First-principles data

(11-20)-oriented 3R-CuInO2 surface, 6.6 Å film
functional: DFT (PBEsol)
conduction band minimum below the vacuum level: 4.37 eV

(100)-oriented Ga3P2As surface in I-4m2, 3.9 Å film
functional: DFT (PBEsol)
conduction band minimum below the vacuum level: 3.64 eV

Ga3TeSe2 in Cm, sheet, 1 layer
functional: PBE+D3(BJ)
conduction band minimum below the vacuum level: 3.83 eV

Sr2ZrSnO6 in I4/m, (100) surface, 5.8 Å film
functional: DFT (PBE)
conduction band minimum below the vacuum level: 2.42 eV

(010)-oriented monoclinic Li2ZrO3 surface in C2/c, 9.1 Å film
functional: DFT (PBEsol)
conduction band minimum below the vacuum level: 2.44 eV

GaTe in R3m, sheet, 3 layers
functional: DFT-LDA
remark: doubtful
conduction band minimum below the vacuum level: 4.46 eV

(110)-oriented cubic ZnS surface, 9.5 Å film
functional: PBE+D3(BJ)
conduction band minimum below the vacuum level: 3.54 eV
expt.: electron affinity = 3.8 eV ((110) face, photoemission ionisation energy minus band gap)

(100)-oriented perovskite MgGeO3 surface in Pnma, 5.1 Å film
functional: HSE06@PBE
conduction band minimum below the vacuum level: 3.71 eV

(100)-oriented ordered InP0.8As0.2 surface in Imm2, 4.2 Å film
functional: r2SCAN meta-GGA
conduction band minimum below the vacuum level: 3.51 eV

sinoite (Si2N2O), (110) surface plane, 18.8 Å film
functional: PBE+D4
conduction band minimum below the vacuum level: 2.94 eV

rhombohedral BiI3, sheet, 3 layers
functional: HSE06@PBE
conduction band minimum below the vacuum level: 3.73 eV

PbSnO2 in P4/nmm, sheet, 2 layers
functional: PBE+D3(BJ)
conduction band minimum below the vacuum level: 3.57 eV